{"formula": "Pb6PAs3", "sg": "R-3m", "case": "+1% biaxial strain in the (0001) plane", "xc": "PET-OMAD-S (machine-learned potential)", "atomic volume [Å³/atom]": 33}
{"formula": "ordered Hf0.5Zr0.5O2", "sg": "No. 7", "case": "at 12 gigapascals", "xc": "DFT-PBEsol", "atomic volume [Å³/atom]": 11}
{"formula": "B1 LaAs", "xc": "DFT-PBE", "atomic volume [Å³/atom]": 30, "observed": "volume 29.09 Å³/atom (diffraction)"}
{"formula": "Ta2GeC", "sg": "No. 71", "xc": "DFT-r2SCAN", "atomic volume [Å³/atom]": 15}
{"formula": "Ti2SnBaO6", "sg": "No. 123", "xc": "DFT-PBE", "atomic volume [Å³/atom]": 13}
{"formula": "TiPbCSn", "sg": "No. 156", "case": "at 1 gigapascals", "xc": "DFT-PBEsol", "atomic volume [Å³/atom]": 20}
{"formula": "Zr3P2S3", "sg": "No. 189", "xc": "PET-OMat-S (machine-learned potential)", "atomic volume [Å³/atom]": 20}
{"formula": "BiSbGa2Te6", "sg": "No. 6", "case": "uniaxially strained by -2.25% along [010]", "xc": "PBE+D3(BJ)", "atomic volume [Å³/atom]": 29}
{"formula": "PtRh2Al3", "sg": "Cmmm", "xc": "PET-OMAD-S (machine-learned potential)", "atomic volume [Å³/atom]": 14}
{"formula": "C16 Zr2Ni", "sg": "I4/mcm", "xc": "MACE-MPA-0 (machine-learned potential)", "atomic volume [Å³/atom]": 19, "observed": "volume 18.47 Å³/atom (diffraction)"}
{"formula": "rock salt MgS", "xc": "DFT-PBEsol", "atomic volume [Å³/atom]": 17, "observed": "volume 17.61 Å³/atom (diffraction)"}
{"formula": "CuAu-ordered Ga2PAs", "sg": "P-4m2", "case": "+1% uniaxial strain along [001]", "xc": "GFN1-xTB (tight binding)", "atomic volume [Å³/atom]": 23}
{"formula": "Ni4GeSi3", "sg": "P21", "case": "-4.5% biaxial strain in the (001) plane", "xc": "CHGNet 0.3.0 (machine-learned potential)", "atomic volume [Å³/atom]": 12}
{"formula": "NiCo2Ir", "sg": "No. 123", "case": "at 12 gigapascals", "xc": "DFT-PBE", "atomic volume [Å³/atom]": 11}
{"formula": "SnTiS4", "sg": "No. 74", "case": "uniaxially strained by -1% along [001]", "xc": "PET-MAD-S 1.6 (machine-learned potential)", "atomic volume [Å³/atom]": 22}
{"formula": "PbIr3", "sg": "No. 221", "xc": "rev-vdW-DF2", "atomic volume [Å³/atom]": 17}